Q: What does DFT-PBEsol give for CsCl-type SrCd?
A: The density of electronic states g(E) within roughly 0.2 eV on either side of the Fermi level is 0.703 states/eV per atom, the average band velocity magnitude at EF is 5.679 10⁵ m/s, the orientationally averaged unscreened plasma frequency is 4.848 eV and the direction-averaged resistivity scaling figure of merit (ρ0λ) is 14.94 10⁻¹⁶ Ω m².

Task: estimate the DFT-PBEsol result for B2 LuAu in Pm3̄m, cubic (under biaxial strain of +3% in the (001) plane, other dimensions fixed).
Answer: density of electronic states g(E) within roughly 0.2 eV on either side of the Fermi level 0.495 states/eV per atom, average band velocity magnitude at EF 7.020 10⁵ m/s, orientationally averaged unscreened plasma frequency 5.755 eV, unscreened plasma energy in the basal plane 5.837 eV, c-axis unscreened plasma energy 5.588 eV and direction-averaged resistivity scaling figure of merit (ρ0λ) 11.63 10⁻¹⁶ Ω m²

Q: What does DFT (LDA) give for CaZn₂Sb₂ in P3̄m1, trigonal (under biaxial strain of -1.5% in the (0001) plane, other dimensions fixed)?
A: The density of electronic states g(E) within roughly 0.2 eV on either side of the Fermi level is 0.025 states/eV per atom, the energy difference ΔE with respect to the unstrained lattice is 4.621 meV atom⁻¹ and the mean in-plane stress σ∥ (positive = tensile) is -2.176 GPa.

Q: What does DFT-PBE give for IrCuIn₂ in P4/mmm, tetragonal?
A: The density of electronic states g(E) within roughly 0.2 eV on either side of the Fermi level is 0.535 states/eV per atom and the average band velocity magnitude at EF is 4.341 10⁵ m/s.

Task: estimate the vdW-DF-C09 result for hcp Ag.
Answer: density of electronic states g(E) within roughly 0.2 eV on either side of the Fermi level 0.282 states/eV per atom and average band velocity magnitude at EF 13.29 10⁵ m/s

Q: What does PW91 give for rocksalt HfC in Fm3̄m, cubic ([001]–[110] shear strain: +3%)?
A: The density of electronic states g(E) within roughly 0.2 eV on either side of the Fermi level is 0.143 states/eV per atom.

Task: estimate the DFT-PBE result for C15 HfZn2 in Fd-3m (+1.6% biaxial strain in the (001) plane).
Answer: density of electronic states g(E) within roughly 0.2 eV on either side of the Fermi level 1.123 states/eV per atom

Task: estimate the DFT-PBEsol result for AgIn in P3̄m1, trigonal (remark: doubtful).
Answer: density of electronic states g(E) within roughly 0.2 eV on either side of the Fermi level 0.300 states/eV per atom and average band velocity magnitude at EF 10.41 10⁵ m/s

Task: estimate the vdW-DF-cx result for B2 CoAl in Pm3̄m, cubic (under 10 GPa pressure).
Answer: density of electronic states g(E) within roughly 0.2 eV on either side of the Fermi level 0.384 states/eV per atom, average band velocity magnitude at EF 3.391 10⁵ m/s, orientationally averaged unscreened plasma frequency 4.146 eV and direction-averaged resistivity scaling figure of merit (ρ0λ) 16.65 10⁻¹⁶ Ω m²

Q: What does PW91 give for SrSi₂ in P6/mmm, hexagonal (at the lattice parameters of SrGa₂)?
A: The density of electronic states g(E) within roughly 0.2 eV on either side of the Fermi level is 0.615 states/eV per atom and the average band velocity magnitude at EF is 6.240 10⁵ m/s.

Q: What does MS2 give for NbRu₂Ti in Fm3̄m, cubic (remark: doubtful)?
A: The density of electronic states g(E) within roughly 0.2 eV on either side of the Fermi level is 0.808 states/eV per atom.

Q: What does WC give for TiWN₂ in P6̄m2, hexagonal?
A: The density of electronic states g(E) within roughly 0.2 eV on either side of the Fermi level is 0.228 states/eV per atom and the average band velocity magnitude at EF is 2.393 10⁵ m/s.

Q: What does DFT-PBE give for fluorite-type LuH₂ (under 8 GPa pressure)?
A: The density of electronic states g(E) within roughly 0.2 eV on either side of the Fermi level is 0.184 states/eV per atom and the average band velocity magnitude at EF is 7.404 10⁵ m/s.

Task: estimate the WC result for Nb₃Os in Pm3̄n, cubic (at the lattice parameters of Mo₃Os).
Answer: density of electronic states g(E) within roughly 0.2 eV on either side of the Fermi level 0.621 states/eV per atom

Task: estimate the DFT-r2SCAN result for ReB₂ in R3̄m, rhombohedral.
Answer: density of electronic states g(E) within roughly 0.2 eV on either side of the Fermi level 0.262 states/eV per atom, orientationally averaged unscreened plasma frequency 6.188 eV, unscreened plasma energy in the basal plane 6.495 eV, c-axis unscreened plasma energy 5.522 eV, direction-averaged resistivity scaling figure of merit (ρ0λ) 9.661 10⁻¹⁶ Ω m² and ρλ perpendicular to the c-axis 8.633 10⁻¹⁶ Ω m²

Task: estimate the DFT (LDA) result for ordered Nb₀.₇₅Ta₀.₂₅N in P6̄m2, hexagonal.
Answer: density of electronic states g(E) within roughly 0.2 eV on either side of the Fermi level 0.195 states/eV per atom

Task: estimate the DFT-r2SCAN result for TaHfC2 in P4/mmm (on the lattice of TaNbC2).
Answer: density of electronic states g(E) within roughly 0.2 eV on either side of the Fermi level 0.242 states/eV per atom and average band velocity magnitude at EF 8.690 10⁵ m/s

Task: estimate the optB88-vdW result for PtCuAl₂ in P3m1, trigonal.
Answer: density of electronic states g(E) within roughly 0.2 eV on either side of the Fermi level 0.375 states/eV per atom

In the lab, TaC (Fm-3m) shows a plasma energy of 7.9 eV (fit to optical phase data).
Task: estimate the DFT-r2SCAN result for rock-salt TaC in Fm-3m.
Answer: density of electronic states g(E) within roughly 0.2 eV on either side of the Fermi level 0.299 states/eV per atom, average band velocity magnitude at EF 10.20 10⁵ m/s, orientationally averaged unscreened plasma frequency 8.435 eV and direction-averaged resistivity scaling figure of merit (ρ0λ) 7.005 10⁻¹⁶ Ω m²

Q: What does DFT-PBE give for Zr2VCN2 in P3m1 (on the lattice of Ti2VCN2)?
A: The density of electronic states g(E) within roughly 0.2 eV on either side of the Fermi level is 0.314 states/eV per atom.

Q: What does DFT-PBE give for LaIr2 in Fd-3m (on the lattice of LaPt2) (remark: doubtful)?
A: The density of electronic states g(E) within roughly 0.2 eV on either side of the Fermi level is 0.599 states/eV per atom.

Q: What does DFT-PBE give for LaZn in Pm-3m?
A: The density of electronic states g(E) within roughly 0.2 eV on either side of the Fermi level is 1.001 states/eV per atom and the average band velocity magnitude at EF is 4.414 10⁵ m/s.

When MgAg (beta', Pm-3m) at ambient pressure is measured, the C11 is 87.2 GPa (single crystal, 77 K). When MgAg (Pm-3m) at ambient pressure is measured, the C12 is 56.35 GPa (single crystal, 300 K, ultrasonic pulse-echo).
Q: What does DFT-PBEsol give for B2 MgAg in Pm-3m (at 10 GPa)?
A: The density of electronic states g(E) within roughly 0.2 eV on either side of the Fermi level is 0.258 states/eV per atom, the average band velocity magnitude at EF is 12.94 10⁵ m/s, the polycrystalline shear modulus in the Voigt-Reuss-Hill approximation is 43.65 GPa, the VRH Young's modulus is 116.5 GPa, the elastic stiffness constant C11 is 140.9 GPa and the elastic stiffness constant C12 is 105.0 GPa.

Task: estimate the rSCAN result for hcp Re in P63/mmc.
Answer: density of electronic states g(E) within roughly 0.2 eV on either side of the Fermi level 0.729 states/eV per atom and average band velocity magnitude at EF 5.270 10⁵ m/s